Simulation summary

In7As2P5 in R3m / PET-MAD-S 1.6 (machine-learned potential) / energy of formation: -0.4 eV/atom
orthorhombic ordered Hf0.75Zr0.25N in Cmmm / LDA / energy of formation: -2.2 eV/atom
monoclinic ordered Hf0.5Ti0.5Ge in P2/m / PET-OMat-S (machine-learned potential) / energy of formation: -0.5 eV/atom
orthorhombic ordered Cs0.6Li0.4I in Imm2 / MACE-MPA-0 (machine-learned potential) / energy of formation: -1.5 eV/atom
triclinic AgInSeSnTe3 in P1 / HSE06 / energy of formation: -0.4 eV/atom
monoclinic BrI3MgV in C2/m / PET-OMat-S+D3(BJ) (machine-learned potential) / energy of formation: -1.1 eV/atom
fluorite-type CoSi2 in Fm-3m / MACE-MPA-0 (machine-learned potential) / energy of formation: -0.5 eV/atom; vs measured: formation enthalpy -98.7 kJ/mol (powder, 298 K, Knudsen effusion mass spectrometry)
GaB3N2Sb2 in Imm2 / PBEsol+D3(BJ) (remark: doubtful: it includes the strain energy of another functional's geometry) / energy of formation: 0.4 eV/atom
MnFe2Rh in I4/mmm / BEEF-vdW (remark: doubtful: it relaxed to a cell whose proportions differ from the given one's by over 8%) / energy of formation: 0.1 eV/atom
tetragonal HNSr in I4mm / PET-OMAD-S (machine-learned potential) / energy of formation: -0.8 eV/atom
tetragonal Au2GeHgTe4 in I-42m / PET-MAD-S 1.6 (machine-learned potential) / energy of formation: -0.1 eV/atom
orthorhombic Ag2AlGaO4 in Pnnm / r2SCAN / energy of formation: -1.8 eV/atom
hexagonal GaMn6Sn4Zn in P6/mmm / rMS-RPBEl (remark: doubtful: it includes the strain energy of another functional's geometry) / energy of formation: 0.0 eV/atom
monoclinic ordered Si0.25Ge0.75Cl2 in Pm / LDA / energy of formation: -1.0 eV/atom
Ca2ZnN2 in C2/m / r2SCAN / energy of formation: -0.8 eV/atom; vs measured: Ca2ZnN2 (I4/mmm): formation enthalpy -378.9 kJ/mol, or -0.7854 eV/atom (powder, high-temperature oxide melt drop solution calorimetry)
tetragonal BeS in P42/mnm / PET-OMat-S (machine-learned potential) / energy of formation: -1.0 eV/atom; vs measured: BeS (F-43m): formation enthalpy -55.8 kcal/mol, or -1.21 eV/atom (298 K)
tetragonal RuTaZr in I4mm / SOGGA / energy of formation: -0.3 eV/atom
V2S3Te in P3m1 / r²SCAN+rVV10 / energy of formation: -0.9 eV/atom
monoclinic Au2HgSSe3Si in Cm / HSE06 / energy of formation: -0.2 eV/atom
rhombohedral AsNTi2 in R3m / HSE06 / energy of formation: -1.4 eV/atom
orthorhombic Al2In3Sb6Ti in Pmm2 / N12 / energy of formation: 0.1 eV/atom
pyrite O2Ti / MACE-MPA-0 (machine-learned potential) / energy of formation: -3.0 eV/atom; vs measured: O2Ti (rutile, P42/mnm): formation enthalpy -944 kJ/mol (298 K)
Mg3Hf2ZrPd6 in Immm / PBEsol / energy of formation: -0.7 eV/atom
tetragonal AlIn2Sc3 in P4/mmm / MACE-MPA-0 (machine-learned potential) / energy of formation: -0.4 eV/atom
rhombohedral Ge3In4O14Si in R-3m / r²SCAN+D3(BJ) / energy of formation: -2.0 eV/atom
RbCdYCl6 in P312 / PBEsol / energy of formation: -1.9 eV/atom
monoclinic HLaSe2 in P21/m / SevenNet-0 (machine-learned potential) / energy of formation: -1.3 eV/atom
NbCdI4 in C2/m / LAK (remark: doubtful: it includes the strain energy of another functional's geometry) / energy of formation: -0.6 eV/atom
monoclinic ordered In0.5Al0.5Se in C2/c / HSE06 / energy of formation: -0.8 eV/atom
tetragonal Cl3Li7O2 in I4/mmm / LDA (remark: doubtful: it includes the strain energy of another functional's geometry) / energy of formation: -2.1 eV/atom
ZrIrSb in F-43m / LDA / energy of formation: -1.0 eV/atom
hexagonal Ge2PTa6 in P-62m / r2SCAN / energy of formation: -0.5 eV/atom